First-principles data

HSE predicts that Be₁₇Ag₂S₁₈ (P4̄m2) has a net magnetization of 0.0 μB per atom. r²SCAN gives YZr2Co3Sb2Te (P3m1) an average volume per atom of 19 Å^3/atom. GGA-PBEsol gives Pd₂Li₂H₅ (P4/mmm) an average volume per atom of 8 Å^3/atom. r2SCAN+U gives WCu₂O₄ (I4₁/amd) a net magnetization of 0.0 μB per atom. r²SCAN gives Gd4MgRu (F-43m) a maximum atomic magnetic moment μ_max of 7.53 μB, a spontaneous magnetization of 2.16 T, an unsigned degree of spin polarisation at E_F of 36 % and an energy gain of the FM state over the most stable alternative spin configuration of 13 meV per magnetic atom. r²SCAN gives Al₃Ta₃Ti (P6̄m2) a K_0 of 166 GPa. Boltzmann equation in r2SCAN+U, with Mg's mass set to 200 predicts that magnesiochromite (magnesium chromite) (temperature: 600, mass of: Mg, mass: 200.0) has a mean relative phonon linewidth at 600 K (BTE, r2SCAN+U, one element's mass changed) of 1.21 %, an interband tunnelling share of the lattice thermal conductivity at 600 K (Boltzmann equation, r²SCAN+U, modified mass for one element) of 4.56 %, a four-phonon scattering fraction for heat-carrying phonons at 600 K (BTE, r2SCAN+U, one element's mass changed) of 7.4 % and a phonon mean free path at 50% cumulative lattice thermal conductivity at 600 K (BTE, r2SCAN+U, one element's mass changed) of 62.7 nm. r2SCAN+rVV10 gives OsV2S6 (P63/mcm) a K_0 of 52 GPa. r²SCAN predicts that L12 Ni₃Co (Pm3̄m) has a shear modulus G of 92 GPa and a Young's modulus E of 241 GPa. r²SCAN gives NiCo₂Zr₂YSb₃ (Imm2) a crystal density of 7.73 g/cc, an E_compound − E_competing phases of 29 meV atom⁻¹ and a cohesive energy of 4.95 eV per atom. r2SCAN+rVV10 gives Bi₂BaOF₁₀ (P1̄) a calculated E_gap of 1.9 eV. DFT-LDA gives PdMgS₂ (C2/m) a calculated E_gap of 0.3 eV. r2SCAN+rVV10 gives Cd₃SiAs₆ (Pnn2) a calculated E_gap of 0.7 eV. r2SCAN+rVV10 predicts that GeCl3 (R-3c) has an average volume per atom of 23 Å^3/atom. r²SCAN predicts that NbTi₂C₃ (P6₃/mmc) has a net magnetization of 0.0 μB per atom. r²SCAN predicts that AgPt₉CsSiSb₂ (Amm2) has a ΔH_f of -0.4 eV per atom. r²SCAN predicts that AlCl₃ (aluminum chloride) (Fddd) (temperature: 300) has a highest principal lattice thermal conductivity (LTC) at 300 K from an r2SCAN phonon BTE calculation of 5.22 W/m-K, an isotopically pure average lattice thermal conductivity at 300 K (r2SCAN, BTE) of 4.41 W/m-K, a proportion of heat-carrying phonon scattering due to four-phonon interactions in an r2SCAN BTE calculation at 300 K of 6.4 %, a thermal-conductivity-weighted median phonon mean free path at 300 K from r2SCAN BTE calculations of 29.6 nm, a lattice thermal conductivity along the a axis at 300 K from the Boltzmann transport equation with r2SCAN of 2.87 W/m-K and a lattice contribution to the thermal conductivity along b at 300 K (Boltzmann transport, r2SCAN meta-GGA) of 5.22 W/m-K. r²SCAN gives ZnLu₂BaO₅ (Pnma) (temperature: 300) a lattice thermal conductivity along the most conductive direction at 300 K (r2SCAN) of 5.34 W/m-K, an isotopically pure average lattice thermal conductivity at 300 K (r2SCAN, BTE) of 4.63 W/m-K, a proportion of heat-carrying phonon scattering due to four-phonon interactions in an r2SCAN BTE calculation at 300 K of 5.5 %, a thermal-conductivity-weighted median phonon mean free path at 300 K from r2SCAN BTE calculations of 48.3 nm, a lattice thermal conductivity along the a axis at 300 K from the Boltzmann transport equation with r2SCAN of 4.13 W/m-K and a lattice contribution to the thermal conductivity along b at 300 K (Boltzmann transport, r2SCAN meta-GGA) of 5.34 W/m-K. r²SCAN gives alpha-aluminum hydride a crystal density of 1.49 g/cc, an E_compound − E_competing phases of -68 meV atom⁻¹ and a cohesive energy of 2.72 eV per atom. Experiment gives AlH3 (R-3c) a density of 1.48 g/cm³ and a cohesive energy of 2.67 eV per atom. r²SCAN predicts that orthorhombic nickel germanide has a shear modulus G of 71 GPa and a Young's modulus E of 184 GPa. r2SCAN+rVV10 gives chalcopyrite silver indium telluride a net magnetization of 0.0 μB per atom. HSE gives Li₂TiO₃ (lithium metatitanate) (Immm) a ΔH_f of -2.7 eV per atom. When Li2TiO3 (C2/c) is measured, the formation enthalpy is -1671 kJ/mol (298.15 K, National Bureau of Standards selected value). r²SCAN gives ZrGa₂MgN₄ (Pc) a net magnetization of 0.0 μB per atom. r²SCAN gives Zr₈C₂N₃ (C2/m) a net magnetization of 0.0 μB per atom.